DFT results

LiLu5Ti2O12 (Cc) by r2SCANh -> average volume per atom 11.4 A^3/atom
Ce2Ir5B2 (cerium iridium boride) (R-3m) by DFT-r2SCAN -> average volume per atom 15.2 A^3/atom [experiment: volume = 15.16 Å³/atom (diffraction)]
hexagonal HgO (P3121) by r2SCAN+rVV10 -> average volume per atom 16.0 A^3/atom [experiment: HgO (Imm2): volume = 16.13 Å³/atom (diffraction)]
Cd3BeS4 (cadmium beryllium sulfide) (P-43m) by r2SCANh -> average volume per atom 28.8 A^3/atom
CsNaMn2As2 (cesium sodium manganese arsenide) (P4mm) by r2SCAN+rVV10 -> average volume per atom 26.1 A^3/atom
Mn11Fe2Al2Si3 (manganese iron aluminum silicide) (I-4m2) by DFT-r2SCAN -> average volume per atom 12.3 A^3/atom
RbP2N3S (Pma2) by r2SCAN+rVV10 -> average volume per atom 15.7 A^3/atom
ZrReSi (zirconium rhenium silicide) (P-62m) by DFT-r2SCAN -> average volume per atom 16.0 A^3/atom
TlAs (C2/m) by r2SCAN+rVV10 -> average volume per atom 27.2 A^3/atom
V2WO6 (vanadium tungsten oxide) (P-31m) by r2SCAN+rVV10 -> average volume per atom 10.1 A^3/atom [experiment: V2WO6 (P42/mnm): volume = 10.54 Å³/atom (diffraction)]
intermetallic Y2Co15Cu2 (C2/m) by DFT-r2SCAN -> average volume per atom 12.7 A^3/atom
Li4Eu2InSb (lithium europium indium antimonide) (R-3m) by DFT-r2SCAN -> average volume per atom 21.9 A^3/atom
BaBiTeS2 (Cmce) by r2SCAN+rVV10 -> average volume per atom 30.1 A^3/atom
UPtAs (uranium platinum arsenide) (P-3m1) by DFT-r2SCAN -> average volume per atom 21.1 A^3/atom
Ni3Zr4S8 (nickel zirconium sulfide) (Cm) by DFT-r2SCAN -> average volume per atom 18.1 A^3/atom
LuOCl (P4/nmm) by DFT-r2SCAN -> average volume per atom 16.1 A^3/atom
Ca3LuGeSi5 (Amm2) by DFT-PBE -> average volume per atom 21.0 A^3/atom
NaMn2F5 (sodium manganese fluoride) (Cmcm) by r2SCAN+U -> average volume per atom 14.8 A^3/atom
Mg2ZnP2 (magnesium zinc phosphide) (Cmc2_1) by DFT-r2SCAN -> average volume per atom 18.0 A^3/atom
ZrIrSi (zirconium iridium silicide) (Pnma) by DFT-r2SCAN -> average volume per atom 16.0 A^3/atom
AgBr (silver bromide) (P6_3/mmc) by DFT-r2SCAN -> average volume per atom 24.4 A^3/atom [experiment: AgBr (Fm-3m): volume = 24.04 Å³/atom (diffraction)]
RbMn2NTe (I4mm) by DFT-r2SCAN -> average volume per atom 22.5 A^3/atom
CrNbO4 (chromium niobium oxide) (I4_1md) by r2SCAN+U -> average volume per atom 10.9 A^3/atom
K2SbBr6 (P21/c) by DFT-r2SCAN -> average volume per atom 33.9 A^3/atom
HgAs2O6 (P-31m) by DFT-HSE06 -> average volume per atom 11.4 A^3/atom [experiment: volume = 11.28 Å³/atom (293 K, diffraction)]
Li2Ba2BeSi5O14 (Cc) by DFT-r2SCAN -> average volume per atom 12.1 A^3/atom
Tl4GdTe3 (thallium gadolinium telluride) (I4/mcm) by DFT-r2SCAN -> average volume per atom 32.1 A^3/atom
Mg8O7(OH)2 (R-3m) by r2SCAN+rVV10 -> average volume per atom 8.8 A^3/atom
CsHgSbTe3 (P21/m) by r2SCAN+rVV10 -> average volume per atom 37.9 A^3/atom
CuS2 (copper sulfide) (P2_1) by DFT-PBE -> average volume per atom 45.3 A^3/atom [experiment: CuS2 (Pa-3): volume = 16.17 Å³/atom (diffraction)]
NbReO6 (niobium rhenium oxide) (P4mm) by r2SCAN+rVV10 -> average volume per atom 14.2 A^3/atom
Mg3ScN3 (magnesium scandium nitride) (R-3) by DFT-r2SCAN -> average volume per atom 12.2 A^3/atom